Al₄CN₂O in I4̄2m, no. 121
functional: DFT-PBEsol
lowest optical phonon at the zone centre (negative if imaginary): 298.7 cm⁻¹
mean lattice thermal conductivity at 300 K: 85.55 W/(m K)
lattice thermal conductivity across the c axis at 300 K: 86.31 W/(m K)
lattice thermal conductivity along the c axis at 300 K: 84.03 W/(m K)
mean lattice thermal conductivity at 300 K with a single isotope of each element: 85.67 W/(m K)

ordered Sn₀.₁₂₅Si₀.₈₇₅ in R3m, no. 160, -3% biaxial strain in the (0001) plane
functional: PET-MAD-S 1.6 (machine-learned potential)
volume: 20.8 Å³ per atom

Ga₃N₆Sc₂Y in P3̄m1, no. 164
functional: DFT-PBEsol
volume: 10.8 Å³ per atom

Ca₂CoO₃ in P3̄m1, no. 164
functional: DFT (LDA)
theoretical band gap: 0.00 eV

CdPo in F-43m
functional: OFR2
volume: 37.2 Å³ per atom
measured: volume = 37.01 Å³/atom (diffraction)

AsGa₂In₂P₃ in R3m, no. 160
functional: DFT-HSE06
energy of formation: -0.38 eV per atom

Nb₂Ru in P3̄m1, no. 164, at 4 GPa
functional: DFT (LDA)
theoretical band gap: 0.00 eV

Cd₃Mg₂Se₄Te₂Zn in Cm, no. 8
functional: r2SCAN+rVV10
volume: 28.7 Å³ per atom

MoAs in P-6m2, -1% uniaxial strain along [0001]
functional: PBEsol+DMFT
largest lasting moment of a d shell in the paramagnet: 0.053 μB
largest instantaneous moment of a d shell: 1.746 μB
mass enhancement of the quasiparticles: 1.114

ScAl3N4 in Amm2, +1% biaxial strain in the (010) plane
functional: DFT-r2SCAN
lowest optical phonon at the zone centre (negative if imaginary): 179.7 cm⁻¹
mean lattice thermal conductivity at 300 K: 80.15 W/(m K)
mean lattice thermal conductivity at 300 K with a single isotope of each element: 80.21 W/(m K)

Cd₄GaLa₂SnZn₂ in C222, no. 21
functional: DFT-PBEsol
density of states within about 0.2 eV of the Fermi level: 0.387 states/eV per atom

AgC₂Pd in P6₃/mmc, no. 194
functional: DFT-HSE06
lowest optical phonon at the zone centre (negative if imaginary): 33.08 cm⁻¹

Ca₃InN in Pm3̄m, no. 221
functional: DFT (LDA)
density of states within about 0.2 eV of the Fermi level: 0.722 states/eV per atom
shear modulus (Hill average): 39.08 GPa
Young's modulus (Hill average): 95.27 GPa
elastic constant C11: 101.9 GPa
elastic constant C12: 33.83 GPa
elastic constant C44: 42.87 GPa

BCl in P4₂/nmc, no. 137, at 0.5 GPa
functional: rVV10
theoretical smallest direct gap: 3.038 eV

NaRbS in P4/nmm, no. 129, +1% uniaxial strain along [001]
functional: DFT-PBEsol
remark: without LO-TO splitting
top optical phonon: 221 cm⁻¹

Ir₅Pt in P4/mmm, no. 123
functional: DFT-r2SCAN
resistivity times mean free path, ρλ (along c): 5.766 10⁻¹⁶ Ω m²

ordered LaSb₀.₇₅As₀.₂₅ in Pm3̄m, no. 221
functional: DFT (LDA)
energy of formation: -1.30 eV per atom

Br₂CdClK in P2₁/m, no. 11
functional: r2SCAN+D3(BJ)-ATM
mean electron mass: 0.40 electron masses

Ba₂O₄Sn in Fddd, no. 70
functional: DFT-HSE06
mean electron mass: 0.41 electron masses

GaAl2NP2 in P3m1, -0.5% biaxial strain in the (0001) plane
functional: DFT-PBEsol
volume: 16.7 Å³ per atom

CdCu₂O₄Zn in P4̄2m, no. 111
functional: PBEsol+SOC
remark: doubtful: the cell and its end members may not have kept one structure
energy of mixing from Cd3ZnO4 and Cu3ZnO4 in the P-43m structure: 18.71 meV/atom

HfO₄Si in P6₃mc, no. 186
functional: DFT-PBEsol
remark: without LO-TO splitting
top optical phonon: 1117 cm⁻¹
measured: HfO4Si (I41/amd): highest zone-centre phonon = 1022 cm⁻¹ (powder, Raman spectroscopy)

CaClMgSb in R3̄m, no. 166, on the lattice of CaMgAsCl
functional: HSE06+D3
lowest optical phonon at the zone centre (negative if imaginary): 68.32 cm⁻¹

Al₂BGaP₄ in Pmm2, no. 25, at 4.5 GPa
functional: SevenNet-l3i5 (machine-learned potential)
volume: 17.0 Å³ per atom

H₄Rb₄SSe₂Te in Cm, no. 8
functional: DFT-PBEsol
lowest optical phonon at the zone centre (negative if imaginary): 22.74 cm⁻¹
mean electronic relative permittivity: 3.258
long-wavelength refractive index (mean over directions): 1.805

Br₃IO₄Sc₄ in Cm, no. 8
functional: MACE-MPA-0+D3(BJ) (machine-learned potential)
volume: 20.4 Å³ per atom

Sc4Zn3CdSn4 in Imm2
functional: DFT-r2SCAN
volume: 20.5 Å³ per atom

O₄SiTi in Cmmm, no. 65, +3% shear strain between [010] and [001]
functional: DFT-HSE06
theoretical smallest direct gap: 2.652 eV

Al₃AsGaSb₃ in P3m1, no. 156
functional: MACE-MPA-0 (machine-learned potential)
lowest optical phonon at the zone centre (negative if imaginary): 43.34 cm⁻¹

TeOBr2 in Pca21
functional: rVV10
energy of formation: -0.76 eV per atom

Na3EuBi2S6 in C2/m
functional: DFT-r2SCAN
theoretical band gap: 0.00 eV

CMn₂ in I4/mcm, no. 140, on the lattice of Mn2B
functional: PET-OMat-S (machine-learned potential)
lowest optical phonon at the zone centre (negative if imaginary): -138.6 cm⁻¹